Computed values

SSn (P3m1, no. 156), +1.5% biaxial strain in (0001), no Poisson relaxation / DFT-LDA (remark: doubtful: it relaxed to a cell whose proportions differ from the given one's by over 8%) / computed E_g: 0.00 eV; vs expt.: unstrained SSn (Pnma): band gap = 1.01 eV (powder, diffuse reflectance spectroscopy)
Ru5Si4Ta (P4/mmm, no. 123) / r²SCAN / ΔH_f: -0.62 eV per atom
InAlN2 (Pmn21), -0.8% uniaxial strain along [010] / r²SCAN / longest N bond length in the first coordination shell: 2.171 Å / avg. transverse strain ε_T: 0.255 %
O3Y2 (C2/m, no. 12) / PBEsol+SOC / computed E_g: 4.12 eV; vs expt.: O3Y2 (cubic, Ia-3): band gap = 5.6 eV
Li2TiI6 (R-3) / r²SCAN+D3(BJ) / frequency of the lowest Γ-point optical mode (negative values denote imaginary frequencies): 50.78 1/cm
O4PbSr2 (P21/m, no. 11), in the unit cell of Sr2GeO4 / AM05 / computed E_g: 1.67 eV; vs expt.: O4PbSr2 (Pbam): optical gap = 1.75 eV (roughly, at room temperature, by diffuse reflectance, on a powder)
Ba6BiSb2Br3 (C2/m) / rev-vdW-DF2 (remark: doubtful) / electron effective mass m*: 0.40 m₀
baddeleyite-type HfO2, (010)-plane biaxial strain: +1% / r²SCAN / longest Hf bond length in the first coordination shell: 2.265 Å / strain perpendicular to the (010) plane: -0.865 %